Calculated properties

Tl6Si2O7 (R-3)
functional: DFT (r2SCAN)
highest hole effective mass in any crystal direction: 3.16 m_0
VB1–VB2 splitting at the VBM: 0.24 eV
minimum energy separation to the next conduction band for states near the CBM: 0.58 eV
closest approach in energy of the top valence band to the next lower band around the VBM: 0.08 eV

calcium gallium arsenide CaGa₂As₂ (R3̄m, #166)
functional: r²SCAN+rVV10
highest hole effective mass in any crystal direction: 0.33 m_0
VB1–VB2 splitting at the VBM: 1.47 eV
minimum energy separation to the next conduction band for states near the CBM: 0.40 eV
closest approach in energy of the top valence band to the next lower band around the VBM: 1.37 eV
mean effective mass m* of the heavier charge carrier: 0.23 m_0
electron–hole directional contrast: 6.0

sodium copper gold antimonide Na₄CuAuSb₂ (Pnnm, #58)
functional: r²SCAN+rVV10
highest hole effective mass in any crystal direction: 1.08 m_0
VB1–VB2 splitting at the VBM: 0.40 eV
minimum energy separation to the next conduction band for states near the CBM: 0.01 eV
closest approach in energy of the top valence band to the next lower band around the VBM: 0.00 eV
mean effective mass m* of the heavier charge carrier: 0.49 m_0
electron–hole directional contrast: 6.1

lithium lead oxide Li₈PbO₆ (R3̄, #148)
functional: DFT (r2SCAN)
highest hole effective mass in any crystal direction: 5.14 m_0
VB1–VB2 splitting at the VBM: 0.19 eV
minimum energy separation to the next conduction band for states near the CBM: 4.59 eV
closest approach in energy of the top valence band to the next lower band around the VBM: 0.00 eV
abs(E_c↑ − E_c↓): 0.00 eV
energy separation between the VBM and the opposite-spin valence band edge: 0.00 eV

Ba₄Hf₃O₁₂Po (I4/m, #87)
functional: a calculation of effective masses (r²SCAN on HSE06's structure, without spin-orbit coupling)
highest hole effective mass in any crystal direction: 5.85 m_0
VB1–VB2 splitting at the VBM: 1.61 eV
minimum energy separation to the next conduction band for states near the CBM: 0.43 eV
closest approach in energy of the top valence band to the next lower band around the VBM: 1.41 eV
abs(E_c↑ − E_c↓): 0.00 eV
energy separation between the VBM and the opposite-spin valence band edge: 0.00 eV

silver bromide AgBr (P4/nmm, #129)
functional: DFT (r2SCAN)
highest hole effective mass in any crystal direction: 1.25 m_0
VB1–VB2 splitting at the VBM: 0.00 eV
minimum energy separation to the next conduction band for states near the CBM: 3.98 eV
closest approach in energy of the top valence band to the next lower band around the VBM: 0.00 eV
r2SCAN mean in-plane electron effective mass m_e*: 0.26 m_0
observed: AgBr (Fm-3m): hole mass 1.71 m_e (single crystal, polaron mass; one of two values from band anisotropy, cyclotron resonance)

Cs2AgRhCl6 (Fm-3m)
functional: r²SCAN+rVV10
highest hole effective mass in any crystal direction: 4.92 m_0
VB1–VB2 splitting at the VBM: 0.00 eV
minimum energy separation to the next conduction band for states near the CBM: 1.66 eV
closest approach in energy of the top valence band to the next lower band around the VBM: 0.00 eV
highest conduction- or valence-band effective mass m* in any direction: 4.92 m_0
max(m*_DOS,e, m*_DOS,h): 15.48 m_0

strontium aluminum niobium oxide Sr₂AlNbO₆ (Fm3̄m, #225)
functional: r²SCAN+rVV10
highest hole effective mass in any crystal direction: 1.76 m_0
VB1–VB2 splitting at the VBM: 0.00 eV
minimum energy separation to the next conduction band for states near the CBM: 0.00 eV
closest approach in energy of the top valence band to the next lower band around the VBM: 0.00 eV
abs(E_c↑ − E_c↓): 0.00 eV
energy separation between the VBM and the opposite-spin valence band edge: 0.00 eV

BaO₄Sb₂ (P2₁/m, #11)
functional: DFT (r2SCAN)
highest hole effective mass in any crystal direction: 34.69 m_0
VB1–VB2 splitting at the VBM: 0.41 eV
minimum energy separation to the next conduction band for states near the CBM: 0.31 eV
closest approach in energy of the top valence band to the next lower band around the VBM: 0.08 eV
mean effective mass m* of the heavier charge carrier: 1.66 m_0
heavier-to-lighter carrier mean effective mass ratio: 1.10

Cs3Bi2Br9 (P-3m1)
functional: r²SCAN+rVV10
highest hole effective mass in any crystal direction: 2.41 m_0
VB1–VB2 splitting at the VBM: 0.72 eV
minimum energy separation to the next conduction band for states near the CBM: 0.46 eV
closest approach in energy of the top valence band to the next lower band around the VBM: 0.52 eV
mean effective mass m* of the heavier charge carrier: 1.25 m_0
heavier-to-lighter carrier mean effective mass ratio: 3.01

Rb2Al2Sb2O7 (P-3m1)
functional: DFT (r2SCAN)
highest hole effective mass in any crystal direction: 7.67 m_0
VB1–VB2 splitting at the VBM: 0.39 eV
minimum energy separation to the next conduction band for states near the CBM: 1.28 eV
closest approach in energy of the top valence band to the next lower band around the VBM: 0.06 eV

CaHI (P4/nmm, #129)
functional: r²SCAN+rVV10
highest hole effective mass in any crystal direction: 2.23 m_0
hole DOS mass: 1.11 m_0
VB1–VB2 splitting at the VBM: 0.45 eV
closest approach in energy of the top valence band to the next lower band around the VBM: 0.33 eV

GaGeTe (P3̄m1, #164)
functional: r²SCAN+rVV10
highest hole effective mass in any crystal direction: 1.64 m_0
VB1–VB2 splitting at the VBM: 0.48 eV
minimum energy separation to the next conduction band for states near the CBM: 0.59 eV
closest approach in energy of the top valence band to the next lower band around the VBM: 0.36 eV
mean effective mass m* of the heavier charge carrier: 0.39 m_0

BIn₃S₃ (P2₁/m, #11)
functional: DFT (r2SCAN)
highest hole effective mass in any crystal direction: 2.03 m_0
VB1–VB2 splitting at the VBM: 0.33 eV
minimum energy separation to the next conduction band for states near the CBM: 0.54 eV
closest approach in energy of the top valence band to the next lower band around the VBM: 0.02 eV
mean effective mass m* of the heavier charge carrier: 1.01 m_0

FTl-II
functional: DFT (r2SCAN)
highest hole effective mass in any crystal direction: 3.55 m_0
VB1–VB2 splitting at the VBM: 0.02 eV
minimum energy separation to the next conduction band for states near the CBM: 0.00 eV
closest approach in energy of the top valence band to the next lower band around the VBM: 0.00 eV
mean effective mass m* of the heavier charge carrier: 2.61 m_0
heavier-to-lighter carrier mean effective mass ratio: 6.45

silver copper iodide AgCuI₂ (P4/nmm, #129)
functional: DFT (r2SCAN)
highest hole effective mass in any crystal direction: 6.79 m_0
VB1–VB2 splitting at the VBM: 0.00 eV
minimum energy separation to the next conduction band for states near the CBM: 1.64 eV
closest approach in energy of the top valence band to the next lower band around the VBM: 0.00 eV
r2SCAN mean in-plane electron effective mass m_e*: 0.27 m_0

vacancy-ordered double perovskite Rb2PtBr6 (Fm-3m)
functional: r²SCAN+rVV10
highest hole effective mass in any crystal direction: 1.44 m_0
VB1–VB2 splitting at the VBM: 0.00 eV
minimum energy separation to the next conduction band for states near the CBM: 1.08 eV
closest approach in energy of the top valence band to the next lower band around the VBM: 0.00 eV
highest conduction- or valence-band effective mass m* in any direction: 1.44 m_0
max(m*_DOS,e, m*_DOS,h): 5.67 m_0

LiZnP (P4/nmm)
functional: DFT (r2SCAN)
highest hole effective mass in any crystal direction: 0.79 m_0
VB1–VB2 splitting at the VBM: 0.00 eV
minimum energy separation to the next conduction band for states near the CBM: 0.00 eV
closest approach in energy of the top valence band to the next lower band around the VBM: 0.00 eV
abs(E_c↑ − E_c↓): 0.00 eV
energy separation between the VBM and the opposite-spin valence band edge: 0.00 eV

S₃SbTl₃ (R3m, #160)
functional: r²SCAN+rVV10
highest hole effective mass in any crystal direction: 1.05 m_0
VB1–VB2 splitting at the VBM: 0.00 eV
minimum energy separation to the next conduction band for states near the CBM: 0.29 eV
closest approach in energy of the top valence band to the next lower band around the VBM: 0.00 eV
mean effective mass m* of the heavier charge carrier: 0.72 m_0
observed: hole mass 0.196 m_e (light holes, 10 K, from exciton line shapes in wavelength-modulated reflection)

CaGe₂MgN₄ (I4̄, #82)
functional: DFT (r2SCAN)
highest hole effective mass in any crystal direction: 2.88 m_0
VB1–VB2 splitting at the VBM: 0.27 eV
minimum energy separation to the next conduction band for states near the CBM: 1.55 eV
closest approach in energy of the top valence band to the next lower band around the VBM: 0.18 eV

cubic antiperovskite BrK₃O
functional: r²SCAN+rVV10
highest hole effective mass in any crystal direction: 1.83 m_0
VB1–VB2 splitting at the VBM: 0.00 eV
minimum energy separation to the next conduction band for states near the CBM: 1.53 eV
closest approach in energy of the top valence band to the next lower band around the VBM: 0.00 eV
abs(E_c↑ − E_c↓): 0.00 eV
energy separation between the VBM and the opposite-spin valence band edge: 0.00 eV

strontium tin sulfide SrSnS₂ (Pm, #6)
functional: r²SCAN+rVV10
highest hole effective mass in any crystal direction: 1.75 m_0
VB1–VB2 splitting at the VBM: 2.58 eV
minimum energy separation to the next conduction band for states near the CBM: 1.18 eV
closest approach in energy of the top valence band to the next lower band around the VBM: 2.18 eV
abs(E_c↑ − E_c↓): 0.00 eV
energy separation between the VBM and the opposite-spin valence band edge: 0.00 eV

Sr2ZnTeO6 (C2/m)
functional: DFT (r2SCAN)
highest hole effective mass in any crystal direction: 3.43 m_0
VB1–VB2 splitting at the VBM: 0.09 eV
minimum direct CB1–CB2 splitting near the CBM: 3.98 eV
closest approach in energy of the top valence band to the next lower band around the VBM: 0.03 eV
abs(E_c↑ − E_c↓): 0.00 eV
energy separation between the VBM and the opposite-spin valence band edge: 0.00 eV

In₂Se₂Te (R3m, #160)
functional: r²SCAN+rVV10
highest hole effective mass in any crystal direction: 1.106 m_0
VB1–VB2 splitting at the VBM: 0.00 eV
average in-plane m_h*: 0.96 m_0

HgHfCl4 (C2/c)
functional: DFT (r2SCAN)
highest hole effective mass in any crystal direction: 41.44 m_0
VB1–VB2 splitting at the VBM: 2.07 eV
minimum energy separation to the next conduction band for states near the CBM: 0.00 eV
closest approach in energy of the top valence band to the next lower band around the VBM: 1.93 eV
r2SCAN limited electron DOS effective mass: 3.60 m_0

AuCrSeS (R3m)
functional: r²SCAN+rVV10
highest hole effective mass in any crystal direction: 0.61 m_0
VB1–VB2 splitting at the VBM: 0.00 eV
minimum energy separation to the next conduction band for states near the CBM: 0.57 eV
closest approach in energy of the top valence band to the next lower band around the VBM: 0.00 eV

AgI (Cmcm)
functional: r²SCAN+rVV10
highest hole effective mass in any crystal direction: 18.65 m_0
VB1–VB2 splitting at the VBM: 0.30 eV
minimum energy separation to the next conduction band for states near the CBM: 0.00 eV
closest approach in energy of the top valence band to the next lower band around the VBM: 0.20 eV

Mn2ThSe4 (I422)
functional: DFT (r2SCAN)
highest hole effective mass in any crystal direction: 1.36 m_0
VB1–VB2 splitting at the VBM: 0.38 eV
minimum energy separation to the next conduction band for states near the CBM: 0.58 eV
closest approach in energy of the top valence band to the next lower band around the VBM: 0.32 eV

Cu2ZrBr6 (R-3)
functional: r²SCAN+rVV10
highest hole effective mass in any crystal direction: 21.73 m_0
VB1–VB2 splitting at the VBM: 0.00 eV
minimum energy separation to the next conduction band for states near the CBM: 0.14 eV
closest approach in energy of the top valence band to the next lower band around the VBM: 0.00 eV
abs(E_c↑ − E_c↓): 0.00 eV
energy separation between the VBM and the opposite-spin valence band edge: 0.00 eV

thallium radium tantalum oxide TlRa₂TaO₆ (Fm3̄m, #225)
functional: DFT (r2SCAN)
highest hole effective mass in any crystal direction: 0.87 m_0
VB1–VB2 splitting at the VBM: 0.34 eV
minimum energy separation to the next conduction band for states near the CBM: 2.15 eV
closest approach in energy of the top valence band to the next lower band around the VBM: 0.00 eV
abs(E_c↑ − E_c↓): 0.00 eV
energy separation between the VBM and the opposite-spin valence band edge: 0.00 eV

lithium barium antimonide LiBaSb (Pnma, #62)
functional: r²SCAN+rVV10
highest hole effective mass in any crystal direction: 0.84 m_0
VB1–VB2 splitting at the VBM: 0.09 eV
minimum energy separation to the next conduction band for states near the CBM: 0.32 eV
closest approach in energy of the top valence band to the next lower band around the VBM: 0.03 eV
mean effective mass m* of the heavier charge carrier: 0.51 m_0

Sr2FeO3 (Immm)
functional: DFT (r2SCAN)
remark: or more
highest hole effective mass in any crystal direction: 50 m_0